Crystal, Space group, System, Functional, Remark, Result, expt.
TlTeSe2(100), #2, -, r2SCAN+rVV10, -, ionization potential 4.74 eV, -
SrSn2O3, #62, -, strained cells' stresses (r2SCAN), -, "longitudinal modulus, as AMSET was given it 71 GPa", -
TaMo3, Immm, (121) surface, r2SCAN, -, surface energy 3.35 J/m2, -
TlBiS2, #166, -, phonons at Γ and the response to a field (r2SCAN), -, "static permittivity, as AMSET was given it 105.5; polar phonon's effective energy 25 meV", -
Mg3MoO6, R3, -, r2SCANh, -, calculated band gap 3.68 eV, -
Ag2TcCl6, R-3, -, HSE06, without spin-orbit coupling, "complexity factor of the electrons in HSE06 2.1; electron mass in HSE06, in the lightest direction 2.78 mₑ; electron mass in HSE06, in the heaviest direction 3.17 mₑ; least vertical distance from the electrons' band to the next, near its edge, in HSE06 0.07 eV; assured complexity factor of the electrons in HSE06 0.9; assured density-of-states mass of the electrons in HSE06 2.80 mₑ", -
Sr2ZrNb4O9, #123, -, r2SCAN, -, "spin polarisation of the current, negative for the minority spin 0.00 %; lowest plasma frequency of any direction 0.83 eV; highest plasma frequency of any direction 2.59 eV; resistivity times mean free path 45.4 10⁻¹⁶ Ω m²; resistivity times mean free path, along the best axis 33.6 10⁻¹⁶ Ω m²; resistivity times mean free path, along the worst axis 150.8 10⁻¹⁶ Ω m²", -
BaIn2Sb4, #62, -, "r2SCAN+rVV10 with independent particles and HSE06's gap, where absorption reaches 1 per μm", "by direct transitions alone, 0.32 eV above the indirect gap", photon energy at which absorption reaches 1 per μm 0.88 eV, -
YHfGa6, #123, -, "Ziman's formula (on r2SCAN's electron-phonon coupling, with PBEsol's spin-orbit correction)", -, "rise of the phonon-limited resistivity with temperature at 300 K in r2SCAN, with any correction for spin-orbit coupling 0.351 % per K", -
Mg3Fe3(PO4)4, #1, -, r2SCAN, -, formation energy -2.41 eV/atom, -
defect chalcopyrite CdIn2Te4, -, -, HSE06, -, "complexity factor of the electrons in HSE06 0.9; electron mass in HSE06, in the lightest direction 0.13 mₑ; electron mass in HSE06, in the heaviest direction 0.17 mₑ; least vertical distance from the electrons' band to the next, near its edge, in HSE06 0.78 eV; assured complexity factor of the electrons in HSE06 0.9; assured density-of-states mass of the electrons in HSE06 0.14 mₑ", -
In3GaO6, R-3, -, r2SCAN, -, electronic permittivity by r2SCAN 4.24, -
stillwellite-type BaBPO5(10-10), -, -, r2SCAN+rVV10, -, ionization potential 6.73 eV, -
CaNi4P2, #136, -, isotropic Eliashberg theory in r2SCAN, -, superconducting temperature by isotropic Eliashberg theory 0.0 K, -
cubic spinel ZnGa2O4, -, -, Boltzmann equation in r2SCAN, -, "share of the lattice thermal conductivity that is tunnelling between modes at 300 K by the Boltzmann equation in r2SCAN 3.30 %; ratio of the best direction's lattice thermal conductivity to the worst's at 300 K by the Boltzmann equation in r2SCAN 1.00; lattice thermal conductivity in its worst direction at 300 K by the Boltzmann equation in r2SCAN 23.68 W/(m K); mean width of the phonons, as a share of their frequency, at 300 K by the Boltzmann equation in r2SCAN 1.54 %; mean lattice thermal conductivity at 300 K by the Boltzmann equation in r2SCAN 23.68 W/(m K)", "thermal conductivity = 22.9 W/(m K) (single crystal, 295 K, 2-omega method)"
CaPd2Au3, #65, -, r2SCAN, -, formation energy -0.44 eV/atom, -
PbSnTe2, #166, -, r2SCAN, -, bulk modulus 43 GPa, -
Zr2Mn3Ir, #166, -, r2SCAN, -, volume 16.3 Å³/atom, -
SrRh2P2(103), #139, -, r2SCAN, -, surface energy 0.80 J/m2, -
BaCu2GeSe4, #152, -, strained cells' stresses (r2SCAN), -, "longitudinal modulus, as AMSET was given it 86 GPa", -
hawleyite (CdS), -, -, HSE06, -, calculated band gap 2.14 eV, band gap = 2.48 eV (cubic)
Ca7LaN3, #156, -, rev-vdW-DF2, -, density 2.67 g/cm³; energy above competing phases 39 meV/atom; states at Fermi level 0.47 per eV per atom, -
cubic In2Ge2O7, -, -, "HSE06, of the electrons alone, at long wavelengths", -, birefringence 0.000; refractive index 2.015, -
In2GeTe, #122, -, "G0W0 from r2SCAN, with spin-orbit coupling where it matters, at 300 K", -, density-of-states mass of the electrons by G0W0 0.03 mₑ, -
CaNb2Tc3, P4/mmm, -, r2SCAN, -, "spin polarisation of the current, negative for the minority spin -2 %; lowest plasma frequency of any direction 3.38 eV; highest plasma frequency of any direction 5.92 eV; resistivity times mean free path 9.0 10⁻¹⁶ Ω m²; resistivity times mean free path, along the best axis 7.3 10⁻¹⁶ Ω m²; resistivity times mean free path, along the worst axis 17.5 10⁻¹⁶ Ω m²", -
Li2ZnSnSe4, Pc, -, r2SCAN, -, volume 24.9 Å³/atom, "volume = 24.45 Å³/atom (296 K, diffraction)"
Sm3AlS6, #36, -, r2SCAN, -, formation energy -2.14 eV/atom, -
Gd2Mo4O15, P-1, (1-10) surface, r2SCAN, -, ionization potential 6.97 eV, -
Mn3Cr3O8, C2/m, -, r2SCAN+U, -, density 4.90 g/cm³; energy above competing phases 10 meV/atom, -
ScZrGe4, #38, -, r2SCAN, -, shear modulus 73 GPa; Young's modulus 176 GPa, -
Sc2BiTe, #57, -, r2SCAN+rVV10, -, ratio of the second-greatest to the greatest of the three principal plasma energies 0.75; share of sunlight that a flat surface absorbs 61 %; transmittance of daylight through a film 10 nm thick 36 %; plasmonic quality −ε1/ε2 at 1064 nm 0.00; reflectance at 1064 nm 36 %; contrast of the reflectance between polarisations at 1064 nm 3 points, -
Tm2CdIn5(100), #123, -, r2SCAN, -, surface energy 0.90 J/m2, -